First-principles data

Compound; Symmetry; System; Method; Remark; Result; experiment
cubic titanium monosilicide(110) surface; Fm-3m, no. 225; 5.3 Å film; DFT-PBE; -; work function 4.18 eV; -
tetragonal tungsten hemiboride; I4/mcm, no. 140; neutral interstitial N, 24-atom cell, B-rich; SevenNet-l3i5 (machine-learned potential); -; formation energy 1.65 eV; -
Nb4AsP3; P1; -; DFT-PBEsol; -; calculated band gap 0.00 eV; -
tetragonal Mg2PdZn(110) surface; P4/mmm, no. 123; 6.8 Å film; DFT-PBE; doubtful: it includes the strain energy of another functional's geometry; surface energy 0.88 J/m²; -
SnGe3Si2N8; Pm; Al substituting for Ge (site 1 of 3), 16.7% Al; DFT-PBEsol; -; "lattice constant a 8.018 Å; lattice constant b 3.083 Å; lattice constant c 8.110 Å; mean distance from the doped site to its 4 nearest neighbours 1.886 Å; change in volume per atom 0.740 %"; -
orthorhombic TaVP2(010) surface; Imm2, no. 44; 8.2 Å film; DFT-PBE; -; work function 4.79 eV; -
In2GaAlAs4; Pmm2; neutral As-on-In antisite, 32-atom cell; DFT-PBE; -; "mean outward shift of the defect site's first shell of neighbours -0.012 Å; largest shift of a host atom 0.039 Å"; -
monoclinic Sn2PbSi(010) surface; P21/m, no. 11; 4.4 Å film; DFT-PBEsol; -; work function 4.12 eV; -
orthorhombic Ba2CuO3; Immm, no. 71; neutral O vacancy defect (next to 2 Cu), 30-atom cell, from the pure elements; vdW-DF-cx; doubtful: it includes the strain energy of another functional's geometry; formation energy 2.51 eV; -
orthorhombic Cd2Hg2ZnS5(100) surface; Imm2, no. 44; 4.1 Å film; PET-OMat-S (machine-learned potential); -; surface energy 0.21 J/m²; -
beta-Si3N4; P63/m; (0001) surface, 7.3 Å film; DFT (LDA); -; ionization energy 6.20 eV; -
hexagonal WAl5(10-10) surface; P6322, no. 182; 12.8 Å film; DFT (LDA); -; calculated band gap 0.00 eV; -
trigonal FeCoPtNi9; P3m1, no. 156; -; LAK; -; magnetic moment 1.05 μB per atom; -
4H-carborundum; -; substitutional N impurity at the C site (site 1 of 2), under -1.6% of biaxial strain in the (0001) plane, 1 in 16; WC; -; "calculated widest gap near the Fermi level 1.681 eV; calculated gap between filled and empty levels 0.000 eV"; undoped SiC (4H polytype, P63mc): band gap 3.26 eV
monoclinic Ga2Al3Sb5; C2, no. 5; substitutional Cd impurity at the Ga site, 1 in 6; DFT-r2SCAN; -; "lattice constant a 13.83 Å; lattice constant b 6.173 Å; lattice constant c 9.772 Å; mean distance from the doped site to its 4 nearest neighbours 2.777 Å; change in volume per atom 1.010 %"; -
tetragonal La3In4I; I4/mcm, no. 140; -; MACE-MPA-0 (machine-learned potential); -; formation energy -0.73 eV per atom; -